First-principles data

| formula | symmetry | case | measured | method | remark | result |
|---|---|---|---|---|---|---|
| ordered InGa0.5Al0.5O3 | #187 | - | - | MACE-MPA-0 (machine-learned potential) | - | elastic constant C44 99.54 GPa |
| Ag3Sb | #25 | (001) plane strained biaxially by +1.5% | - | DFT-r2SCAN | - | longest distance from Sb to its first shell of neighbours 3.284 Å; strain normal to the (001) plane -2.060 % |
| wurtzite SiGe | P63mc | - | - | DFT (LDA) | - | volume 21 Å³ per atom |
| SrPdGa3 | #63 | uniaxially strained by +3% along [100], zero transverse strain | - | DFT-PBEsol | - | calculated band gap 0.0 eV |
| CoIrAl2 | #123 | fixed CoAgAl2 cell | - | DFT-PBEsol | - | density of states within about 0.2 eV of the Fermi level 0.499 states/eV per atom; Drude plasma energy (mean over directions) 5.432 eV; Drude plasma energy (in the basal plane) 4.878 eV; Drude plasma energy (along c) 6.397 eV; resistivity times mean free path, ρλ (mean over directions) 10.26 10⁻¹⁶ Ω m²; resistivity times mean free path, ρλ (in the basal plane) 13.33 10⁻¹⁶ Ω m² |
| ZrTa3C4 | #12 | under biaxial strain of +1% in the (001) plane, other dimensions fixed | - | DFT-PBEsol | - | density of states within about 0.4 eV of the Fermi level 0.296 states/eV per atom; energy relative to the unstrained cell 5.384 meV/atom; mean in-plane stress, positive in tension 7.552 GPa |
| ZrTe | P-6m2 | +0.75% biaxial strain in the (0001) plane | - | DFT-PBE | - | strain normal to the (0001) plane -0.650 % |
| simple cubic Sb | - | - | volume 31.55 Å³/atom (diffraction) | RPBE | - | volume 31 Å³ per atom |
| oldhamite (CaS) | - | uniaxially strained by +2% along [001], zero transverse strain | unstrained CaS (NaCl structure, Fm-3m): smallest direct gap 5.34 eV (2 K, at X) | B3LYP | - | calculated smallest direct gap 4.792 eV |
| CdZn2Te3 | #119 | sheared by +1.5% between the [001] and [110] axes | - | DFT-PBE | - | calculated band gap 0.8 eV |
| Au2S | #224 | P = 1.5 GPa | Au2S (Pn-3m) at ambient pressure: volume 21.09 Å³/atom (diffraction) | AM05 | - | volume 24 Å³ per atom |
| Ti8C5 | #166 | P = 8 GPa | Ti8C5 (trigonal ordered, R-3m) at ambient pressure: a = 6.115, c = 14.9 Å | DFT-PBE | - | lattice constant a 6.054 Å; lattice constant c 14.62 Å; density 4.755 g/cm³; mean distance to the nearest neighbour 2.095 Å; shortest distance from Ti to its first shell of neighbours 2.086 Å; longest distance from Ti to its first shell of neighbours 2.135 Å |
| CoCuInSb | #31 | (001) plane strained biaxially by +2.4% | - | DFT-PBE | - | longest distance from Sb to its first shell of neighbours 2.754 Å; strain normal to the (001) plane -2.248 % |
| Li2HCl | R-3m | +3% uniaxial strain along [1-100] | - | DFT-r2SCAN | - | volume 13 Å³ per atom |
| γ-Si3N4 | #227 | P = 6 GPa | Si3N4 (Fd-3m) at ambient pressure: band gap 5.05 eV | DFT-PBE | - | calculated band gap 3.5 eV |
| PdSb | #216 | - | PdSb (P63/mmc): volume 20.10 Å³/atom (diffraction) | DFT-PBEsol | - | volume 26 Å³ per atom |
| PbGe2Se3 | Immm | - | - | MACE-MPA-0 (machine-learned potential) | - | energy of formation -0.3 eV per atom |
| cubic RuO4 | - | under biaxial strain of +2.4% in the (111) plane, other dimensions fixed | - | PET-MAD-S 1.6+D3(BJ) (machine-learned potential) | - | energy relative to the unstrained cell 1.360 meV/atom; mean in-plane stress, positive in tension 0.558 GPa |
| Mn2NiCd | #123 | - | - | DFT-PBE | - | energy of formation 0.1 eV per atom |
| W2PtNi | #47 | - | - | DFT-r2SCAN | - | energy of formation 0.0 eV per atom |
| zinc-blende GaSb | F-43m | -1.5% uniaxial strain along [111] | - | DFT-PBEsol | - | volume 28 Å³ per atom |
| LuGa2AlSe6 | #146 | - | - | MS2 | - | calculated smallest direct gap 0.743 eV |
| wolframite-type ScTaO4 | #13 | (001) plane strained biaxially by -4.5% | - | PET-MAD-S 1.6+D3(BJ) (machine-learned potential) | without LO-TO splitting | top optical phonon 874 cm⁻¹ |
| wurtzite InN | P63mc | +0.75% biaxial strain in the (10-10) plane | - | DFT-PBE | - | energy relative to the unstrained cell 1.019 meV/atom; mean in-plane stress, positive in tension 1.550 GPa |